compound & symmetry & functional & V/N [A^3/atom] & measured \\
\hline
ScOBr & Pmmn & r²SCAN+D4 & 20.4 & volume 20.36 Å³/atom (293 K, diffraction) \\
Ti₃Mo₂Si₃C & C222₁ & r²SCAN & 13.4 & - \\